{"compound": "monoclinic Pb2CdSnSe2S2", "space_group": "Pm", "system": "+0.8% biaxial strain in the (100) plane", "method": "r2SCAN", "lattice constant a [Å]": 7.239, "lattice constant b [Å]": 4.218, "lattice constant c [Å]": 20.53, "density [g/cm³]": 6.895, "mean distance to the nearest neighbour [Å]": 2.860, "shortest distance from Pb to its first shell of neighbours [Å]": 2.881}
{"compound": "Mn8Sn", "space_group": "I4/mmm", "system": "+2% uniaxial strain along [001]", "method": "r2SCAN", "lattice constant a [Å]": 7.563, "lattice constant c [Å]": 3.656, "density [g/cm³]": 8.865, "mean distance to the nearest neighbour [Å]": 2.313, "shortest distance from Mn to its first shell of neighbours [Å]": 2.261, "longest distance from Mn to its first shell of neighbours [Å]": 2.816}
{"compound": "rhombohedral Pb2CdSnTe4", "space_group": "R3m", "system": "at 2 GPa", "method": "HSE06", "lattice constant a [Å]": 4.451, "lattice constant c [Å]": 43.21, "density [g/cm³]": 7.766, "mean distance to the nearest neighbour [Å]": 3.112, "shortest distance from Sn to its first shell of neighbours [Å]": 3.123, "longest distance from Sn to its first shell of neighbours [Å]": 3.131}
{"compound": "orthorhombic SnMoS4", "space_group": "Pmma", "system": "+1.6% biaxial strain in the (010) plane", "method": "rev-vdW-DF2", "lattice constant a [Å]": 10.92, "lattice constant b [Å]": 3.375, "lattice constant c [Å]": 6.671, "density [g/cm³]": 4.634, "mean distance to the nearest neighbour [Å]": 2.454, "shortest distance from S to its first shell of neighbours [Å]": 2.371}
{"compound": "cubic AgBC4N4", "space_group": "P-43m", "system": "at 1.5 GPa", "method": "HSE06", "lattice constant a [Å]": 5.705, "density [g/cm³]": 1.992, "mean distance to the nearest neighbour [Å]": 1.298, "shortest distance from B to its first shell of neighbours [Å]": 1.573, "longest distance from B to its first shell of neighbours [Å]": 1.573, "change in volume [%]": -3.990, "experimental value": "AgBC4N4 (P-43m) at ambient pressure: a = 5.732 Å (single crystal, single-crystal X-ray diffraction); AgBC4N4 (cubic, P-43m) at ambient pressure: density 1.964 g/cm³ (X-ray density)"}
{"compound": "monoclinic In3GaSe3S", "space_group": "Cm", "system": "-2% biaxial strain in the (100) plane", "method": "HSE06+D3", "lattice constant a [Å]": 17.23, "lattice constant b [Å]": 3.835, "lattice constant c [Å]": 6.659, "density [g/cm³]": 5.196, "mean distance to the nearest neighbour [Å]": 2.507, "shortest distance from Se to its first shell of neighbours [Å]": 2.440}
{"compound": "HfTa2Rh3Zn6", "space_group": "Cmm2", "method": "r2SCAN", "lattice constant a [Å]": 4.260, "lattice constant b [Å]": 12.84, "lattice constant c [Å]": 6.605, "density [g/cm³]": 11.41, "mean distance to the nearest neighbour [Å]": 2.618}
{"compound": "MgLa2FeO6", "space_group": "C2/m", "system": "at 6 GPa", "method": "r2SCAN", "lattice constant a [Å]": 9.318, "lattice constant b [Å]": 5.373, "lattice constant c [Å]": 5.450, "density [g/cm³]": 6.780, "mean distance to the nearest neighbour [Å]": 1.986, "change in volume [%]": -3.170}
{"compound": "monoclinic SnMoS2Se2", "space_group": "Pm", "system": "at 2 GPa", "method": "r2SCAN+rVV10", "lattice constant a [Å]": 5.593, "lattice constant b [Å]": 3.504, "lattice constant c [Å]": 6.615, "density [g/cm³]": 5.599, "mean distance to the nearest neighbour [Å]": 2.469, "shortest distance from S to its first shell of neighbours [Å]": 2.277}
{"compound": "monoclinic Ag2CdGeSe3Te", "space_group": "Cm", "system": "-1% uniaxial strain along [100]", "method": "HSE06", "lattice constant a [Å]": 8.495, "lattice constant b [Å]": 8.420, "lattice constant c [Å]": 7.507, "density [g/cm³]": 5.694, "mean distance to the nearest neighbour [Å]": 2.512, "shortest distance from Ag to its first shell of neighbours [Å]": 2.651}
{"compound": "orthorhombic C13H16Ru", "space_group": "P2_12_12_1", "system": "at 8 GPa", "method": "HSE06+D3", "lattice constant a [Å]": 7.114, "lattice constant b [Å]": 9.985, "lattice constant c [Å]": 11.19, "density [g/cm³]": 2.285, "mean distance to the nearest neighbour [Å]": 1.125, "shortest distance from C to its first shell of neighbours [Å]": 1.069, "experimental value": "C13H16Ru (P212121): a = 7.83, b = 11.043, c = 12.354 Å (150 K, diffraction, on the paper's own axes)"}
{"compound": "cubic Ti2Ir", "space_group": "Fd-3m", "system": "+1.2% biaxial strain in the (111) plane", "method": "r2SCAN", "lattice constant a [Å]": 11.68, "density [g/cm³]": 9.608, "mean distance to the nearest neighbour [Å]": 2.582, "shortest distance from Ir to its first shell of neighbours [Å]": 2.563, "longest distance from Ir to its first shell of neighbours [Å]": 2.620, "strain normal to the (111) plane [%]": -1.436}